Simulation summary

rhombohedral YAgO2 (R-3m) by SevenNet-l3i5 (machine-learned potential) => lowest optical phonon at the zone centre (negative if imaginary) 86.40 cm⁻¹
trigonal Ga4NP2As (P3m1), constrained to the Al4NP2As lattice by r2SCAN => calculated band gap 0.00 eV
monoclinic CuBSSe (Cc), (100)-plane biaxial strain: +0.8% by HSE06 => lattice constant a 7.326 Å, lattice constant b 7.386 Å, lattice constant c 5.863 Å, density 4.914 g/cm³, mean distance to the nearest neighbour 2.067 Å, shortest distance from Se to its first shell of neighbours 2.080 Å
HfTa2Mn3 (I4/mmm), I4/mmm order with 67% unlike pairs by PBEsol+DMFT => largest lasting moment of a d shell in the paramagnet 0.234 μB, largest instantaneous moment of a d shell 1.805 μB, mass enhancement of the quasiparticles 1.303
tetragonal ScPb2TaO6 (P4/mbm), ε = -3% along [100], all other strain components zero by r2SCAN => calculated band gap 2.14 eV
monoclinic Co2PdFe2 (C2/m) by EAM (force field) (remark: without LO-TO splitting) => highest zone-center phonon frequency 306 cm-1
rhombohedral Ga3Al4P6As (R3m) by r2SCAN => hole mass (harmonic mean over directions) 0.297 m_e
tetragonal KTaF6 (P4_2/mcm) by r2SCAN => volume 16.8 Å³/atom
monoclinic Sr2Cu2TiSe5 (C2/m) by PET-OMat-S (machine-learned potential) => bulk modulus 47 GPa
monoclinic ScNaV2O7 (C2) by HSE06 => calculated smallest direct gap 4.811 eV
triclinic C10H8Br2I2Sb2Pt (P-1) by HSE06+D3(BJ) (remark: doubtful: it includes the strain energy of another functional's geometry) => formation energy 0.09 eV/atom
tetragonal TiFePd2 (I4/mmm) by HSEsol => transverse speed of sound in a polycrystal 2.919 km/s, elastic Debye temperature 402.1 K
monoclinic Ti8CoIr (P2_1/m), +2.25% shear, axes [001] and [100] by LDA => density of states within about 0.4 eV of the Fermi level 1.329 states/eV per atom
tetragonal Y2O2Te (I4/mmm) by PET-OMat-S (machine-learned potential) => volume 19.4 Å³/atom
monoclinic Al6N2P3Sb (Pm) by PBEsol => reflectance at 589 nm 31.01 %, refractive index at 589 nm 3.408, extinction coefficient at 589 nm 0.573, refractive index at 193 nm 1.757, extinction coefficient at 193 nm 2.531
rhombohedral Pt6Se (R-3m) by GFN1-xTB (tight binding) (remark: without LO-TO splitting) => highest zone-center phonon frequency 153 cm-1
trigonal Ga3AlPAs3 (P3m1), (10-10)-plane biaxial strain: -1% by r²SCAN+D3(BJ) => mean electron effective mass 0.17 m_e
monoclinic AgAuSrO2 (C2/c) by LDA => lowest optical phonon at the zone centre (negative if imaginary) 33.99 cm⁻¹
orthorhombic NbMoN2 (Pmma) by r2SCAN => density of states within about 0.2 eV of the Fermi level 0.441 states/eV per atom
orthorhombic MgGeP2 (Amm2) by PBEsol => density of states within about 0.4 eV of the Fermi level 0.209 states/eV per atom, energy relative to the I-42d order 121.6 meV/atom
tetragonal Sc4PdAg3 (P4/mmm) by PBEsol => lowest optical phonon at the zone centre (negative if imaginary) 60.52 cm⁻¹
tetragonal CdBe2HgSe4 (I-42m) by PBEsol => calculated smallest direct gap 1.004 eV
tetragonal Ni3Mo2Al (P4/mmm) by PBEsol => calculated band gap 0.00 eV
trigonal Ti3Si5C8 (P3m1) by MGGAC => mean electron effective mass 1.44 m_e
hexagonal SbCl5 (P6_3/mmc), at p = 0.5 GPa by HSE06+D3 => volume 31.1 Å³/atom; vs measured: SbCl5 (P63/mmc) at ambient pressure: volume = 31.50 Å³/atom (diffraction)
orthorhombic SnGe (Amm2), -1.5% [100] uniaxial strain by r2SCAN => calculated band gap 0.00 eV
Y3Ir2AgIn3 (P-62m), at 2 GPa by revTPSS => density of states within about 0.2 eV of the Fermi level 0.617 states/eV per atom
Ru2NiSn (P4/mmm) by PBEsol => lowest optical phonon at the zone centre (negative if imaginary) 58.45 cm⁻¹
trigonal Pt2Ga2Sn (P-3m1) by PET-OMat-S (machine-learned potential) => formation energy -0.46 eV/atom
monoclinic Na2CuF4 (P2_1/c), (010)-plane biaxial strain: +1.2% by HSE06 => largest spin moment on one atom 0.811 μB
Cs4Se2TeS3 (Cc), P1 order with 62% unlike pairs by AM05 => hole mass (harmonic mean over directions) 3.118 m_e
rhombohedral NiBr3 (R-3c) by PBEsol => volume 22.2 Å³/atom